DFT results

crystal & symmetry & system & expt. & functional & remark & result \\
\hline
Ba2ZrTiO6 & Fm-3m & neutral Ti vacancy, 40-atom cell & - & DFT-PBE & - & mean outward displacement of first-shell atoms from the defect site 0.133 Å; max. displacement of host atoms 0.133 Å \\
GeYSbTe4 & - & 2D sheet & - & DFT (LDA) & doubtful & conduction band minimum below the vacuum level 5.50 eV \\
Ga7As3PSb3 & P1, #1 & Si on the Ga site (SiGa) (site 4 of 7), substitution level 1/14 & - & DFT-PBEsol & doubtful: it includes the strain energy of another functional's geometry & substitution energy 0.91 eV \\
SnHfS4 (110) & Imma, #74 & thickness t = 10.3 Å & - & DFT (LDA) & - & VBM depth below vacuum 6.42 eV \\
Ga2S2Te & I4_1md, #109 & - & - & DFT-PBE & - & theoretical maximum gap around the Fermi energy 1.979 eV; theoretical occupied-unoccupied gap 1.979 eV \\
VPtNi & Imm2 & - & - & DFT-PBE & - & density of states N(E) averaged over approximately EF ± 0.2 eV 0.841 states/eV per atom; mean carrier speed at the Fermi energy 3.464 10⁵ m/s \\
ordered Mg5Al1.5In0.5 & Cm, #8 & - & - & DFT (LDA) & doubtful: it includes the strain energy of another functional's geometry & ΔHf 0.01 eV/atom \\
C54 titanium disilicide (001) & Fddd, #70 & thickness t = 10.6 Å & TiSi2 (Fddd): work function 4 eV (approximate mid-value of reported values) & BLYP & - & vacuum work function 3.13 eV \\
wurtzite magnesium monosulfide (10-10) & P6_3mc, #186 & thickness t = 13.9 Å & - & HSE06@PBE & - & theoretical bandgap energy 4.29 eV \\
In4CuAg & I422, #97 & - & - & DFT-PBEsol & - & bulk modulus K 71 GPa \\
BSbO4 (100) & I-4, #82 & thickness t = 4.8 Å & - & DFT-r2SCAN & - & VBM depth below vacuum 6.57 eV \\
thorium tritelluride (ThTe3) & P2_1/m, #11 & - & - & r2SCAN+D3(BJ) & - & volume per atom 35.8 Å³ per atom \\
CaKCO3F & P-6m2, #187 & neutral K-site vacancy (VK), 28 atoms/cell & - & vdW-DF-cx & doubtful: the moment doesn't fit the electron count, so bands are partly filled on this k-mesh & net spin magnetisation per cell 0.556 μ_B; maximum local spin moment 0.067 μ_B \\
SrCaSi & Pnma & neutral Si vacancy, 24-atom cell, from the pure elements & - & DFT-PBEsol & - & formation energy 2.51 eV \\
TaMo & Cmmm & - & - & optB88-vdW & - & density of states N(E) averaged over approximately EF ± 0.4 eV 0.715 states/eV per atom \\
β-trisilicon tetranitride & P6_3/m, #176 & O on the N site (ON) (site 1 of 2), substitution level 1/16 & - & PBE+D3(BJ) & doubtful: it includes the strain energy of another functional's geometry & substitution energy 1.55 eV \\
SnSSe & P3m1 & Nb substituting for Sn (next to 6 S), 1 in 8 & - & PBE+D3(BJ) & doubtful: the moment doesn't fit the electron count, so bands are partly filled on this k-mesh & theoretical occupied-unoccupied gap 0.000 eV \\
FeBi2ScO6 & R3, #146 & - & - & PBE+U & not the ground state & theoretical bandgap energy 2.12 eV \\
ordered W0.5Mo0.5Se2 & Pmma, #51 & - & W0.5Mo0.5Se2 (alloy, P63/mmc): smallest direct gap 1.56 eV (optical absorption at room temperature) & HSE06@PBE & - & theoretical min. direct gap 1.501 eV \\
AlIn2P3 & P-3m1, #164 & - & - & PET-OMAD-S (machine-learned potential) & - & volume per atom 18.8 Å³ per atom \\
Al7Co (110) & P2/m, #10 & thickness t = 7.2 Å & - & DFT-r2SCAN & - & vacuum work function 4.07 eV \\
MoWS2Se2 & Cm, #8 & 2D sheet, 3-layer-thick film & - & DFT-PBEsol & - & conduction band minimum below the vacuum level 4.10 eV \\
cuprite dicopper oxide (111) & - & thickness t = 12.1 Å & ionisation energy 5.78 eV ((111) face, 90 K, 6 eV laser photoemission) & DFT (LDA) & - & VBM depth below vacuum 5.06 eV \\
TlCsP2S6 (100) & Imm2, #44 & thickness t = 10.6 Å & - & DFT-PBEsol & - & VBM depth below vacuum 5.73 eV \\
rutile-type silicon(IV) oxide (001) & - & thickness t = 4.0 Å & SiO2 (phase not stated): electron affinity 0.9 eV & PBEsol+D3 & - & conduction band minimum below the vacuum level 4.86 eV \\
NiAs-type magnesium telluride (10-10) & P6_3/mmc, #194 & thickness t = 14.5 Å & - & DFT-r2SCAN & - & conduction band minimum below the vacuum level 4.20 eV \\
CoAuAs2 & P-3m1, #164 & - & - & DFT-PBE & - & ΔHf -0.05 eV/atom \\
FeNi & - & thin (001)-oriented layer, ~9 Å thick ({110} of the parent cubic lattice), outermost Fe replaced by Mn & - & DFT-PBE & - & density of states N(E) averaged over approximately EF ± 0.2 eV 1.024 states/eV per atom; spin polarization near EF -67.51 %; maximum local spin moment 3.773 μ_B \\
WTeO6 & R-3, #148 & Nb on the Te site (NbTe), 1 in every 4, with +1% equibiaxial strain parallel to (0001) in the ordered crystal's frame & - & DFT-PBE & doubtful: the moment doesn't fit the electron count, so bands are partly filled on this k-mesh & net spin magnetisation per cell 0.843 μ_B; maximum local spin moment 0.043 μ_B \\
As2Se3 & P21/c & sheet, 1 layer & - & HSEsol & - & VBM depth below vacuum 5.82 eV \\
hexagonal titanium diboride & - & - & - & DFT-PBEsol & - & bulk resistivity × MFP, c direction 26.43 10⁻¹⁶ Ω m² \\
AlBN2 & R3m, #160 & neutral N-site vacancy (VN) (next to 1 Al and 3 B), 28-atom supercell, referenced to the pure elements & - & TPSS & doubtful: it includes the strain energy of another functional's geometry & formation energy 4.11 eV \\